Simulation summary

We ran PET-MAD-S 1.6 (machine-learned potential) on Na3RbF4 in Cmmm and found that its cell volume per atom is 14.9 A^3/atom.

We ran r²SCAN on NbRu in P4/mmm and found that its cell volume per atom is 15.8 A^3/atom. As measured, NbRu (P4/mmm) has a volume of 15.21 Å³/atom (diffraction).